First-principles data

DFT-PBEsol run on Sc7Ge2Te2 (space group Imm2), -0.75% uniaxial strain along [001] finished: cell volume per atom = 21.6 Å³ per atom
r2SCAN+rVV10 run on Mo2GeSe6 (space group C2/m) finished: cell volume per atom = 22.1 Å³ per atom
EAM (force field) run on Ta7Pt6 (space group R-3m), -0.5% uniaxial strain along [11-20] finished: cell volume per atom = 17.3 Å³ per atom
PET-OMat-S (machine-learned potential) run on RuCo2Ni2Al5 (space group R3m, rhombohedral) finished: cell volume per atom = 12.2 Å³ per atom
DFT-PBEsol run on AuAg (space group I41/amd, tetragonal), started as I41/amd finished: cell volume per atom = 16.8 Å³ per atom
DFT-PBEsol run on HfZrGeO6 (space group I4mm) finished: cell volume per atom = 10.3 Å³ per atom
DFT-PBEsol run on WMo (space group Cmm2, orthorhombic) finished: cell volume per atom = 15.5 Å³ per atom
DFT-HSE06 run on Ta2Rh2GaAl (space group P-6m2, hexagonal) finished: cell volume per atom = 15.0 Å³ per atom
DFT (LDA) run on Au (gold), +1.2% uniaxial strain along [110] finished: cell volume per atom = 16.9 Å³ per atom; vs experimental value: unstrained Au (Fm-3m): volume 16.88 Å³/atom (293 K, diffraction)
DFT (LDA) run on Mn3Si (trimanganese silicide) (space group P63/mmc, hexagonal), spins parallel (remark: doubtful) finished: cell volume per atom = 10.4 Å³ per atom; vs experimental value: Mn3Si (Fm-3m): volume 11.71 Å³/atom (diffraction)
N12 run on Ir4Co (space group R-3m, rhombohedral) finished: cell volume per atom = 13.5 Å³ per atom
DFT-HSE06 run on Co2ZrSi2 (space group I4/mmm, tetragonal) finished: cell volume per atom = 13.1 Å³ per atom
PET-OMat-S (machine-learned potential) run on Mo2RuCo3 (space group R-3m) finished: cell volume per atom = 12.7 Å³ per atom
DFT-r2SCAN run on NbMoPt6 (space group P4/mmm, tetragonal) finished: cell volume per atom = 15.6 Å³ per atom
DFT-HSE06 run on CsCl-type cadmium monoxide finished: cell volume per atom = 12.1 Å³ per atom; vs experimental value: CdO (Fm-3m): volume 12.95 Å³/atom (diffraction)
DFT-PBEsol run on V5CoPb2 (space group P-4m2, tetragonal) finished: cell volume per atom = 14.8 Å³ per atom